r2SCAN predicts that monoclinic Sc6BiSe3 (P2_1/m, monoclinic) has a formation energy of -1.2 eV atom⁻¹.

PBEsol predicts that orthorhombic Hf2TaMoGe2 (Pmc2_1, orthorhombic) has a formation energy of -0.7 eV atom⁻¹.

PBEsol predicts that orthorhombic Sc3Zr (Pmmn, orthorhombic) has a formation energy of 0.0 eV atom⁻¹.

SevenNet-0 (machine-learned potential) predicts that L10 AuCu (P4/mmm) has a formation energy of 0.0 eV atom⁻¹. Experimentally, AuCu (P4/mmm) has a formation enthalpy of -18 kJ/mol (at 320 K, by liquid tin solution calorimetry).

r²SCAN+D3(BJ) predicts that cubic Cs2PoAt6 (Fm-3m, cubic) (remark: doubtful: it includes the strain energy of another functional's geometry) has a formation energy of -1.1 eV atom⁻¹.

MACE-MPA-0 (machine-learned potential) gives V2WMo2 (R-3m) a formation energy of -0.1 eV atom⁻¹.

HSE06 predicts that hexagonal RbZnP (P-6m2, hexagonal) has a formation energy of -0.5 eV atom⁻¹.

r2SCAN predicts that orthorhombic MgHf2O5 (Cmcm, orthorhombic) has a formation energy of -3.7 eV atom⁻¹.

r2SCAN gives tetragonal ordered Ba0.25Sr0.75S (P4/mmm, tetragonal) a formation energy of -2.5 eV atom⁻¹.

r²SCAN+rVV10 gives Ti5TaCo6 (Cmmm) (remark: doubtful: it includes the strain energy of another functional's geometry) a formation energy of -0.4 eV atom⁻¹.

rev-vdW-DF2 gives monoclinic AuSn3Sb (P2_1/c, monoclinic) (remark: doubtful: it includes the strain energy of another functional's geometry) a formation energy of 0.1 eV atom⁻¹.

HSE06 predicts that cubic Fe2Rh6B (Fm-3m, cubic) (remark: doubtful: it includes the strain energy of another functional's geometry) has a formation energy of -0.4 eV atom⁻¹.

LDA predicts that Bi2SSeI2 (Pm) (remark: doubtful: it includes the strain energy of another functional's geometry) has a formation energy of -0.6 eV atom⁻¹.

LDA predicts that Ga2Te5 (C2/m) (remark: doubtful: it includes the strain energy of another functional's geometry) has a formation energy of -0.2 eV atom⁻¹.

r2SCAN predicts that orthorhombic Ag3PSe4 (Pmn2_1, orthorhombic) has a formation energy of -0.2 eV atom⁻¹.

MACE-MPA-0 (machine-learned potential) predicts that monoclinic Ti12FeCo3 (C2/m, monoclinic) has a formation energy of -0.2 eV atom⁻¹.